Calculated properties

Crystal	Symmetry	Case	Functional	Remark	Result	expt.
famatinite (Cu3SbS4)	-	Ga_Cu (site 2 of 2), 1 in 12	HSE	-	density of states within about 0.4 eV of the Fermi level 0.228 states/eV per atom	-
Pd5HgAs	#123	Ni_Pd (12-fold site), 1 in 20	GGA-PBEsol	doubtful: the average over energy may be far from the value at the Fermi level itself, and can even change the other way	density of states within about 0.4 eV of the Fermi level 0.559 states/eV per atom	-
Ca3RhZn3	#2	-	r2SCAN+SOC	-	density of states within about 0.4 eV of the Fermi level 0.565 states/eV per atom	-
Be12Fe	#139	-	HSE	-	density of states within about 0.4 eV of the Fermi level 0.121 states/eV per atom	-
LiZr3	#139	-	GGA-PBEsol	-	density of states within about 0.4 eV of the Fermi level 1.020 states/eV per atom	-
Ca4Ir4Ga2SiGe	I4mm	-	DFT-LDA	-	density of states within about 0.4 eV of the Fermi level 0.441 states/eV per atom	-
Hf4Bi2AsP	#164	P_i^0, 32-atom cell	LAK	-	density of states within about 0.4 eV of the Fermi level 0.320 states/eV per atom	-
PdIn	Pm-3m	Mo substituting for Pd, 1 in 16	HSE	-	density of states within about 0.4 eV of the Fermi level 0.261 states/eV per atom	-
ordered Ba0.0625Sr0.9375	#123	V_Sr^0 (site 1 of 7), 32-atom cell	r²SCAN	-	density of states within about 0.4 eV of the Fermi level 1.295 states/eV per atom	-
V8W	#139	-	HSEsol	-	density of states within about 0.4 eV of the Fermi level 1.044 states/eV per atom	-
ordered Hf0.5Ti0.5Cr2	#216	Cr_Ti^0, 24-atom cell	HSE12s	-	density of states within about 0.4 eV of the Fermi level 0.444 states/eV per atom	-
Sr2LaMn2O7	I4mm	-	WC	-	density of states within about 0.4 eV of the Fermi level 0.119 states/eV per atom; spin polarisation near the Fermi level 62.38 %; largest spin moment on one atom 3.061 μB	Sr2LaMn2O7 (bilayer Ruddlesden-Popper, tetragonal, type-A AFM, I4/mmm): ordered moment 2.63 μB (for Mn, 20 K, single crystal neutron diffraction)